DFT results

| crystal | symmetry | system | theory | result | experiment |
|---|---|---|---|---|---|
| LiBe2AlO4 | R3m | - | HSE06 | calculated minimum direct band gap 9.04 eV | - |
| lanthanum nickel selenide (La2Ni2Se5) | Pnma | - | r2SCAN+rVV10 | calculated minimum direct band gap 0.32 eV | - |
| Rb2K2TiSiF12 | P-3m1 | - | HSE06 | calculated minimum direct band gap 6.92 eV | - |
| Cs5Ge2TeS6 | C2/m | - | HSE06 | calculated minimum direct band gap 2.08 eV; calculated band gap in the presence of spin-orbit coupling 1.75 eV | - |
| LuVO3 perovskite | - | - | r2SCAN | calculated minimum direct band gap 0.37 eV | - |
| gadolinium tungsten oxide (Gd2W2O9) | P21/c | - | HSE06 | calculated minimum direct band gap 4.74 eV | - |
| lithium aluminum selenide (Li5AlSe4) | P-42m | - | HSE06 | calculated minimum direct band gap 3.30 eV; calculated band gap in the presence of spin-orbit coupling 3.15 eV | Li5AlSe4 (monoclinic Li5GaS4-type, P21/m): band gap = 3.65 eV (powder, diffuse reflectance spectroscopy) |
| barium lanthanum copper arsenide (Ba3LaCuAs4) | P21/c | - | r2SCAN | calculated minimum direct band gap 0.81 eV | - |
| zinc-blende beryllium telluride | - | - | HSE06 | calculated minimum direct band gap 4.49 eV | smallest direct gap = 4.2 eV |
| CdGaAsO | P-3 | - | r2SCAN+rVV10 | calculated minimum direct band gap 0.34 eV | - |
| RbBC8 | Ama2 | - | HSE06 | calculated minimum direct band gap 0.19 eV | - |
| NiSc2SbO6 | P-1 | - | r2SCAN+U+rVV10 | calculated minimum direct band gap 2.61 eV | - |
| zirconium vanadium oxide (ZrV2O6) | Pbcn | - | r2SCAN+U | calculated minimum direct band gap 0.69 eV | - |
| potassium copper oxide (K3Cu2O5) | Cmmm | - | r2SCAN+U | calculated minimum direct band gap 1.37 eV | - |
| B28C3 | P1 | - | HSE06 | calculated minimum direct band gap 2.84 eV | - |
| NbP2Se7 | C2/m | no spin | r2SCAN+rVV10 | calculated minimum direct band gap 0.97 eV | - |